- L10 NiCu: DFT (PBE) lowest optical phonon at the zone centre (negative if imaginary) 190.5 cm⁻¹
- VNi₄Si₁₀ (space group #166): DFT (PBEsol) formation energy -0.38 eV/atom
- GeSi₃O₈ (space group #12): PBE+D3(BJ) hole mass (harmonic mean over directions) 1.253 m_e
- Be2V2GeO7 (space group P-421m): PBE+U largest spin moment on one atom 1.890 μB
- In₂S₂Te (space group #139): PET-MAD-S 1.6 (machine-learned potential) (remark: without LO-TO splitting) highest zone-center phonon 260 cm-1
- Sn3GeO8 (space group C2/m), -2.4% uniaxial strain along [010]: PBE0@PBE calculated band gap 3.62 eV
- Au₂InScF₆ (space group #225): vdW-DF-C09 (remark: doubtful: it includes the strain energy of another functional's geometry) formation energy -2.14 eV/atom
- In3GaO6 (space group R3), +3.38% shear strain between [0001] and [11-20]: PET-MAD-S 1.6+D3(BJ) (machine-learned potential) energy relative to the unstrained cell 3.010 meV/atom, shear stress 2.438 GPa
- ZnNi₂O₄ spinel: r2SCAN meta-GGA density of states within about 0.4 eV of the Fermi level 0.448 states/eV per atom, spin polarisation near the Fermi level 99.96 %, largest spin moment on one atom 0.951 μB
- cubic SrTiO₃ (space group #221), at 20 GPa: rev-vdW-DF2 electron effective mass 0.51 m_e [expt.: SrTiO3 (Pm-3m): electron mass = 1.3 m_e (density-of-states, degenerate n-type, Schottky barrier tunnelling)]
- Ba₂ScNbO₆ (space group #123): DFT (PBEsol) density 6.075 g/cm³, mean distance to the nearest neighbour 2.167 Å, lattice constant a 4.099 Å, lattice constant c 8.273 Å, mean distance from the Sc site to its 6 nearest neighbours 2.099 Å
- Ti2TaCu6Pt3 (space group Pmm2): PET-OMat-S (machine-learned potential) formation energy -0.18 eV/atom
- AgCuTa2S6 (space group Cmmm): DFT (PBEsol) volume 19.2 Å³/atom
- pyrochlore Gd₂Sn₂O₇: PBE+U largest spin moment on one atom 6.840 μB [expt.: ordered moment = 6 μB (pyrochlore, for Gd, 0.1 K, powder neutron diffraction)]
- Ga₃B₃N₄P₂ (space group #156), at 6 GPa: r2SCAN+rVV10 density of states within about 0.4 eV of the Fermi level 0.246 states/eV per atom
- K2TaNbO6 (space group Fm-3m): HSE06@PBE calculated band gap 3.68 eV [expt.: KTa0.5Nb0.5O3 (alloy): band gap = 3.6 eV]